r2SCAN+rVV10 predicts that PdBr2 (Pnnm) has a highest vibration at Γ, without the longitudinal shift of 255 cm⁻¹, a frequency of the strongest Raman line of 194 cm⁻¹, a scattering efficiency of the strongest Raman line above 50 cm⁻¹ of 11673.4 10⁻⁹ per cm and steradian, a scattering efficiency of all the Raman lines above 50 cm⁻¹, longitudinal ones aside of 18260.7 10⁻⁹ per cm and steradian and a share of the strongest Raman line in the area of all above 50 cm⁻¹, longitudinal ones aside of 64 %.
DFT-r2SCAN gives Li2Ca2(CO3)3 (R32) a highest vibration at Γ, without the longitudinal shift of 1449 cm⁻¹, a frequency of the strongest infrared line of 1425 cm⁻¹, a share of the strongest infrared line in the strength of all of 66 %, a strength of the strongest infrared line of 7403 km/mol per formula unit and a strength per volume of all the infrared lines of 59.92 km/mol per Å³.
DFT-r2SCAN gives RbCa(N3)2Br (Cmmm) a highest vibration at Γ, without the longitudinal shift of 2171 cm⁻¹, a strongest Raman line between 120 and 400 cm⁻¹ of 163 cm⁻¹, a scattering efficiency of the strongest Raman line between 120 and 400 cm⁻¹ of 323.6 10⁻⁹ per cm and steradian, a scattering efficiency of all the Raman lines between 120 and 400 cm⁻¹, longitudinal ones aside of 332.4 10⁻⁹ per cm and steradian and a share of the strongest Raman line between 120 and 400 cm⁻¹ in the spectrum's area of 41 %.
DFT-r2SCAN gives BaSnF5 (I4/mmm) a highest vibration at Γ, without the longitudinal shift of 545 cm⁻¹, a strongest Raman line between 120 and 400 cm⁻¹ of 177 cm⁻¹, a scattering efficiency of the strongest Raman line between 120 and 400 cm⁻¹ of 64.5 10⁻⁹ per cm and steradian, a scattering efficiency of all the Raman lines between 120 and 400 cm⁻¹, longitudinal ones aside of 150.6 10⁻⁹ per cm and steradian and a share of the strongest Raman line between 120 and 400 cm⁻¹ in the spectrum's area of 23 %.
r2SCAN+rVV10 predicts that Li8BaAu (Pmmm) has a highest vibration at Γ, without the longitudinal shift of 385 cm⁻¹, a lowest optical vibration of 32 cm⁻¹ and a frequency of Ba in step with its own copies of 55 cm⁻¹.
r2SCAN+rVV10 predicts that NaMo3Te3 (P63/m) has a highest vibration at Γ, without the longitudinal shift of 279 cm⁻¹, a lowest optical vibration of 39 cm⁻¹ and a frequency of Na in step with its own copies of 99 cm⁻¹.
r2SCAN+rVV10 predicts that TiSnO4 (C2/m) has a highest vibration at Γ, without the longitudinal shift of 824 cm⁻¹, a strongest Raman line between 120 and 400 cm⁻¹ of 314 cm⁻¹, a scattering efficiency of the strongest Raman line between 120 and 400 cm⁻¹ of 343.2 10⁻⁹ per cm and steradian, a scattering efficiency of all the Raman lines between 120 and 400 cm⁻¹, longitudinal ones aside of 569.1 10⁻⁹ per cm and steradian and a share of the strongest Raman line between 120 and 400 cm⁻¹ in the spectrum's area of 6 %.
DFT-r2SCAN gives MoH2 (P63mc) a highest vibration at Γ, without the longitudinal shift of 1500 cm⁻¹, a lowest optical vibration of 181 cm⁻¹ and a frequency of H in step with its own copies of 1192 cm⁻¹.
DFT-r2SCAN predicts that BaAcH3 (P3m1) has a highest vibration at Γ, without the longitudinal shift of 958 cm⁻¹, a lowest optical vibration of 56 cm⁻¹ and a frequency of H in step with its own copies of 758 cm⁻¹.
r2SCAN+rVV10 gives marcasite-type RuP2 (Pnnm) a highest vibration at Γ, without the longitudinal shift of 511 cm⁻¹, a frequency of the strongest Raman line of 449 cm⁻¹, a scattering efficiency of the strongest Raman line above 50 cm⁻¹ of 9865.3 10⁻⁹ per cm and steradian, a scattering efficiency of all the Raman lines above 50 cm⁻¹, longitudinal ones aside of 11901.4 10⁻⁹ per cm and steradian and a share of the strongest Raman line in the area of all above 50 cm⁻¹, longitudinal ones aside of 83 %.
DFT-r2SCAN gives LiYW2O8 (P2/c) a highest vibration at Γ, without the longitudinal shift of 920 cm⁻¹, a strongest Raman line between 120 and 400 cm⁻¹ of 323 cm⁻¹, a scattering efficiency of the strongest Raman line between 120 and 400 cm⁻¹ of 94.8 10⁻⁹ per cm and steradian, a scattering efficiency of all the Raman lines between 120 and 400 cm⁻¹, longitudinal ones aside of 302.7 10⁻⁹ per cm and steradian and a share of the strongest Raman line between 120 and 400 cm⁻¹ in the spectrum's area of 7 %.
DFT-r2SCAN predicts that Sr2SnS3F2 (Pnma) has a highest vibration at Γ, without the longitudinal shift of 426 cm⁻¹, a strongest Raman line between 120 and 400 cm⁻¹ of 304 cm⁻¹, a scattering efficiency of the strongest Raman line between 120 and 400 cm⁻¹ of 742.6 10⁻⁹ per cm and steradian, a scattering efficiency of all the Raman lines between 120 and 400 cm⁻¹, longitudinal ones aside of 1593.7 10⁻⁹ per cm and steradian and a share of the strongest Raman line between 120 and 400 cm⁻¹ in the spectrum's area of 43 %.
r2SCAN+rVV10 gives LiSr2AgH6 (Fm-3m) a highest vibration at Γ, without the longitudinal shift of 1301 cm⁻¹.
DFT-r2SCAN gives NaAu4Ga4 (I422) a highest vibration at Γ, without the longitudinal shift of 236 cm⁻¹, a lowest optical vibration of 35 cm⁻¹ and a frequency of Na in step with its own copies of 75 cm⁻¹.
DFT-r2SCAN gives KIrH4 (P4/mmm) a highest vibration at Γ, without the longitudinal shift of 2126 cm⁻¹ and a lowest optical vibration of -692 cm⁻¹.
DFT-r2SCAN predicts that tetragonal TlInTe2 has a highest vibration at Γ, without the longitudinal shift of 186 cm⁻¹, a lowest optical vibration of 15 cm⁻¹ and a frequency of Tl in step with its own copies of 30 cm⁻¹.
DFT-r2SCAN gives Cs2Li3MgAs2 (P3m1) a highest vibration at Γ, without the longitudinal shift of 408 cm⁻¹, a lowest optical vibration of 23 cm⁻¹ and a frequency of Cs in step with its own copies of 39 cm⁻¹.
DFT-r2SCAN predicts that K2Mg(TeO3)2 (R-3m) has a highest vibration at Γ, without the longitudinal shift of 774 cm⁻¹.
DFT-r2SCAN predicts that Li2CuGe (F-43m) has a highest vibration at Γ, without the longitudinal shift of 433 cm⁻¹, a lowest optical vibration of 159 cm⁻¹ and a root-mean-square frequency of the vibrations of 279 cm⁻¹.
r2SCAN+rVV10 gives SrMg2Sb2 (P-3m1) a highest vibration at Γ, without the longitudinal shift of 246 cm⁻¹, a frequency of the strongest Raman line of 78 cm⁻¹, a scattering efficiency of the strongest Raman line above 50 cm⁻¹ of 1223.4 10⁻⁹ per cm and steradian, a scattering efficiency of all the Raman lines above 50 cm⁻¹, longitudinal ones aside of 2569.3 10⁻⁹ per cm and steradian and a share of the strongest Raman line in the spectrum's area of 48 %.
r2SCAN+rVV10 gives Al4Te3SBr4 (P1) a highest vibration at Γ, without the longitudinal shift of 430 cm⁻¹, a strongest Raman line between 120 and 400 cm⁻¹ of 124 cm⁻¹, a scattering efficiency of the strongest Raman line between 120 and 400 cm⁻¹ of 427.6 10⁻⁹ per cm and steradian, a scattering efficiency of all the Raman lines between 120 and 400 cm⁻¹, longitudinal ones aside of 956.6 10⁻⁹ per cm and steradian and a share of the strongest Raman line between 120 and 400 cm⁻¹ in the spectrum's area of 26 %.
r2SCAN+rVV10 predicts that AlSBr (Pca21) has a highest vibration at Γ, without the longitudinal shift of 472 cm⁻¹, a strongest Raman line between 120 and 400 cm⁻¹ of 203 cm⁻¹, a scattering efficiency of the strongest Raman line between 120 and 400 cm⁻¹ of 267.8 10⁻⁹ per cm and steradian, a scattering efficiency of all the Raman lines between 120 and 400 cm⁻¹, longitudinal ones aside of 385.0 10⁻⁹ per cm and steradian and a share of the strongest Raman line between 120 and 400 cm⁻¹ in the spectrum's area of 33 %.
r2SCAN+rVV10 predicts that CaCl2-type PtO2 has a highest vibration at Γ, without the longitudinal shift of 721 cm⁻¹, a frequency of the strongest Raman line of 262 cm⁻¹, a scattering efficiency of the strongest Raman line above 50 cm⁻¹ of 10019.2 10⁻⁹ per cm and steradian, a scattering efficiency of all the Raman lines above 50 cm⁻¹, longitudinal ones aside of 15864.0 10⁻⁹ per cm and steradian and a share of the strongest Raman line in the area of all above 50 cm⁻¹, longitudinal ones aside of 63 %. In experiments on PtO2 (α, P-3m1), the highest zone-centre phonon is 560 cm⁻¹ (Eg, highest of Raman-active modes only, Raman scattering).
DFT-r2SCAN gives perovskite CsCaH3 (Pm-3m) a highest vibration at Γ, without the longitudinal shift of 1011 cm⁻¹, a lowest optical vibration of 115 cm⁻¹ and a frequency of H in step with its own copies of 708 cm⁻¹.
DFT-r2SCAN predicts that K2Mg(CO3)2 (R-3m) has a highest vibration at Γ, without the longitudinal shift of 1444 cm⁻¹, a strongest Raman line between 120 and 400 cm⁻¹ of 191 cm⁻¹, a scattering efficiency of the strongest Raman line between 120 and 400 cm⁻¹ of 20.0 10⁻⁹ per cm and steradian, a scattering efficiency of all the Raman lines between 120 and 400 cm⁻¹, longitudinal ones aside of 32.9 10⁻⁹ per cm and steradian and a share of the strongest Raman line between 120 and 400 cm⁻¹ in the spectrum's area of 13 %.
DFT-PBEsol predicts that Cs3NbO4 (I-43m) (window: 120 400) has a highest vibration at Γ, without the longitudinal shift of 783 cm⁻¹.
DFT-r2SCAN gives CaY2Ge (R-3m) a highest vibration at Γ, without the longitudinal shift of 189 cm⁻¹, a lowest optical vibration of 55 cm⁻¹ and a frequency of Ca in step with its own copies of 75 cm⁻¹.
DFT-r2SCAN gives ScCu2Zn2Ga (Cmmm) a highest vibration at Γ, without the longitudinal shift of 308 cm⁻¹, a lowest optical vibration of 43 cm⁻¹ and a frequency of Sc in step with its own copies of 164 cm⁻¹.
DFT-r2SCAN predicts that cubic BiF3 has a highest vibration at Γ, without the longitudinal shift of 353 cm⁻¹.
r2SCAN+U predicts that HgCo2O4 (Fd-3m) has a highest vibration at Γ, without the longitudinal shift of 734 cm⁻¹, a frequency of the strongest infrared line of 534 cm⁻¹, a share of the strongest infrared line in the strength of all of 70 %, a strength of the strongest infrared line of 2302 km/mol per formula unit and a strength per volume of all the infrared lines of 43.94 km/mol per Å³.
r2SCAN+rVV10 gives CsMgVO4 (R3) a highest vibration at Γ, without the longitudinal shift of 940 cm⁻¹, a strongest Raman line between 120 and 400 cm⁻¹ of 307 cm⁻¹, a scattering efficiency of the strongest Raman line between 120 and 400 cm⁻¹ of 89.8 10⁻⁹ per cm and steradian, a scattering efficiency of all the Raman lines between 120 and 400 cm⁻¹, longitudinal ones aside of 142.8 10⁻⁹ per cm and steradian and a share of the strongest Raman line between 120 and 400 cm⁻¹ in the spectrum's area of 38 %.
DFT-r2SCAN gives KAlMo2O8 (P-3m1) a highest vibration at Γ, without the longitudinal shift of 1016 cm⁻¹, a strongest Raman line between 120 and 400 cm⁻¹ of 376 cm⁻¹, a scattering efficiency of the strongest Raman line between 120 and 400 cm⁻¹ of 170.0 10⁻⁹ per cm and steradian, a scattering efficiency of all the Raman lines between 120 and 400 cm⁻¹, longitudinal ones aside of 263.8 10⁻⁹ per cm and steradian and a share of the strongest Raman line between 120 and 400 cm⁻¹ in the spectrum's area of 30 %. Measurements on it find a highest zone-centre phonon of 1003 cm⁻¹ (powder, 295 K, Raman spectroscopy).